First-principles data

O7Pb3Ti2 [I4/mmm, #139], atoms: as cut, against: Si
functional: G0W0 from r2SCAN
computed G₀W₀ quasiparticle band gap: 2.83 eV

ordered Hg0.125Zn0.875GeTeO6 [P312, #149]
functional: r2SCANh
magnetic moment per atom: 0.00 μ_B/atom

Co2Fe [P4/mmm, #123]
functional: OFR2
average volume per atom: 11.0 A^3/atom

Nd2PdSb4 [P-4m2]
functional: r2SCAN+rVV10
mass per unit volume: 7.70 g cm⁻³
E_hull (compound itself excluded from the hull): 30 meV atom⁻¹
density of states at the Fermi level: 0.43 per eV per atom

KTbGeS4 [P21]
functional: r2SCAN
mass per unit volume: 3.69 g cm⁻³
E_hull (compound itself excluded from the hull): -23 meV atom⁻¹

CuMo2P [C2/m, #12]
functional: r2SCAN
E_form: -0.23 eV atom⁻¹

Hf3Lu4O12 [R-3, #148]
functional: r2SCAN
magnetic moment per atom: 0.00 μ_B/atom

Br2CdO2Pb2(001) surface [C2/m, #12]
functional: RPBE
N adsorption energy (RPBE): 4.12 eV

AgNiSn2(01-12) surface [P-3m1, #164], ISPIN = 1
functional: r2SCAN+rVV10
surface formation energy: 1.22 J/m2

Cu2MgGeTe4 [I-42m]
functional: HSEsol
magnetic moment per atom: 0.00 μ_B/atom

Ga2IrO6 [Pnnm, #58]
functional: r2SCAN
equilibrium crystal shape (ECS) elongation: 1.09
flatness of the equilibrium crystal shape: 1.45
mean surface energy of the equilibrium morphology: 0.698 J/m2
energy of formation of a 5 nm nanocrystal: -1.297 eV atom⁻¹

Sr3Ag2Ga9 [Immm], (031) surface
functional: r2SCAN
E_vac − EF: 3.37 eV

Ge4Te3Se [R3m]
functional: r2SCAN+rVV10
magnetic moment per atom: 0.00 μ_B/atom

C2LiO6Y [I-42d, #122]
functional: r2SCAN
computed band gap Eg: 5.68 eV

Hf3PSe3(100) surface [I4132, #214]
functional: r2SCAN+rVV10
surface formation energy: 0.84 J/m2

Rh3BSb [P63/m], (10-10) surface
functional: r2SCAN
E_vac − EF: 4.56 eV

ScAsO3 [R3m]
functional: r2SCAN
ε_STH − ε_VBM: 1.68 eV
self-trapping energy EST of a hole: 0.66 eV
depth of the self-trapped hole level on O: 0.00 eV

ZnGeAsP [I212121]
functional: G0W0 with spin-orbit coupling
computed band gap Eg: 1.63 eV

Cd7Cu16S8Se24Si9 [Cm, #8], ISPIN = 1
functional: r2SCANh
E_form: -0.53 eV atom⁻¹

RbAlF4 [Pmmn]
functional: r2SCAN
bulk elastic modulus: 50 GPa

GeOSc(102) surface [P4/nmm, #129]
functional: r2SCAN
surface formation energy: 0.85 J/m2

C2NbTi [R-3m, #166]
functional: r2SCAN
mass per unit volume: 6.38 g cm⁻³
E_hull (compound itself excluded from the hull): 25 meV atom⁻¹
atomisation energy per atom: 7.41 eV atom⁻¹
density of states at the Fermi level: 0.29 per eV per atom

Cu2HgSiS4 [Pmn21]
functional: an optimally tuned hybrid (PBE-based)
tuned short-range Fock exchange fraction α: 26.6 %
mean-square spread of the Wannier orbital chosen for optimal tuning: 0.63 Å²

CCo3Sc [Pm-3m, #221]
functional: r2SCAN+rVV10
magnetic moment per atom: 0.63 μ_B/atom

Hg8Zn3RuTe12 [P1], (10-1) surface
functional: r2SCAN+rVV10
surface formation energy: 0.38 J/m2

Li4MgSb2 [R-3m, #166]
functional: r2SCAN+rVV10
bulk elastic modulus: 36 GPa

foordite Nb2O6Sn
functional: HSE06
computed Eg^dir: 2.63 eV
computed fundamental gap including spin–orbit effects: 2.50 eV
observed: optical gap 2.33 eV (roughly, with about 2.45 eV in most powders from a flux, at an unstated temperature, by diffuse reflectance)

Al8AsIn3Sb12 [P1, #1]
functional: HSEsol
computed fundamental gap including spin–orbit effects: 0.72 eV
mass per unit volume: 4.80 g cm⁻³
E_hull (compound itself excluded from the hull): 84 meV atom⁻¹

BiIn31N32 [Pm-3m, #221]
functional: r2SCANh
magnetic moment per atom: 0.00 μ_B/atom

Au2Pd5Ta [I4/mmm, #139]
functional: the RPA on formation and cohesion (on r2SCAN's orbitals)
RPA formation energy: -0.34 eV atom⁻¹
atomisation energy per atom within the random phase approximation (RPA): 4.40 eV atom⁻¹

NbO(AsO4) [P4/n]
functional: r2SCANh
magnetic moment per atom: 0.00 μ_B/atom

D0a NbPt3(010) surface
functional: r2SCAN
remark: on (010), O next to Nb, H to Nb and Pt
DFT-r2SCAN reaction barrier for H2O dissociation from the adsorbed molecular precursor: 0.50 eV
r2SCAN transition-state energy for H2O dissociation: -0.529 eV